Calculated properties

According to DFT-PBEsol, silver bismuth sulfide [R-3m] has an elastic modulus C33 of 87.90 GPa, an elastic modulus C44 of 17.58 GPa, a Poisson's ratio ν_H in the Hill approximation of 0.374, a longitudinal wave velocity of the polycrystalline aggregate of 3.738 km/s, a polycrystalline shear wave velocity of 1.674 km/s and a Debye temperature Θ_D from the average sound velocity of 203.1 K. In experiments on AgBiS2 (cation-disordered rock salt cubic, Fm-3m), the longitudinal speed of sound is 3047 m/s and the transverse speed of sound is 1476 m/s.
According to DFT-PBEsol, C2HfSi [R3m] (+1.2% (0001) biaxial strain) (remark: doubtful) has an orientationally averaged effective hole mass (harmonic average) of 1.110 m0.
At the DFT-PBEsol level, AgY [R-3m] shows a near-Fermi-level density of states (DOS, window half-width ≈ 0.4 eV) of 0.810 states/eV per atom, a Hill shear modulus of 31.89 GPa, an E_Hill of 83.93 GPa, a maximum zone-centre phonon frequency ω_max of the modelled cell of 139.1 1/cm, a Poisson's ratio ν_H in the Hill approximation of 0.316 and a longitudinal wave velocity of the polycrystalline aggregate of 4.081 km/s.
According to DFT-PBEsol, IrRu2 [P-3m1] has a mean atomic volume of 13.6 Å3/atom.
According to optB88-vdW, CsCl-type AgMg (+0.8% (110) biaxial strain) (remark: doubtful) has an E(ε) − E(0) of 1.055 meV/atom.
According to DFT-PBEsol, Li2O [Fm-3m] has a wavenumber of the lowest-lying optical phonon at the Brillouin zone centre (negative if imaginary) of 450.6 1/cm.
At the hybrid DFT (HSE06) level, In2AlP2As [I-4m2] (on the lattice of In2GaP2As) shows a computed smallest valence-to-conduction band gap at the same k-point of 1.737 eV.
At the mBJ level, C2SiZr [R3m] ([0001] axis strained uniaxially by +0.75%) shows an orientationally averaged effective hole mass (harmonic average) of 0.759 m0.
At the DFT (LDA) level, InGaPAs [R3m] shows a mean atomic volume of 23.5 Å3/atom.
According to DFT-PBEsol, AgTi2 [I4/mmm] (-1.5% (001) biaxial strain) has an electrical resistivity at 300 K of 26.4 μΩ-cm.
At the PET-OMAD-S (machine-learned potential) level, hexagonal zinc sulfide (initially wurtzite) shows a bulk elastic modulus of 75 GPa. As measured, it has a bulk modulus of 76 GPa (single crystal).
According to DFT-PBE, YRh2Ge2 [I4/mmm] has a mean atomic volume of 17.8 Å3/atom. In experiments on it, the volume is 17.18 Å³/atom (diffraction).